Calculated properties

[PET-OMAD-S (machine-learned potential)] rutile-type IrO2, -1.2% biaxial strain in the (110) plane: volume = 10.3 Å³ per atom [experiment: unstrained IrO2 (P42/mnm): volume = 10.68 Å³/atom (diffraction)]
[MACE-MPA-0 (machine-learned potential)] intermetallic Rh3PtAl4 (Pmmm, no. 47), at 1.5 GPa: volume = 13.7 Å³ per atom
[HSE06] intermetallic CoMo (Pm-3m, no. 221) (remark: not the ground state): volume = 13.5 Å³ per atom
[LDA] AgHSe (Aem2, no. 39): volume = 18.0 Å³ per atom
[PBEsol] CsRbAuCl (cesium rubidium gold chloride) (R3m, no. 160): volume = 40.3 Å³ per atom
[PET-OMat-S (machine-learned potential)] intermetallic CuCo2Al3 (P4/mmm, no. 123): volume = 12.2 Å³ per atom
[MACE-MPA-0 (machine-learned potential)] ScAl2Si (scandium aluminum silicide) (I-4m2, no. 119): volume = 16.4 Å³ per atom
[SevenNet-0 (machine-learned potential)] TiRe (Pm-3m): volume = 15.2 Å³ per atom [experiment: volume = 14.95 Å³/atom (diffraction)]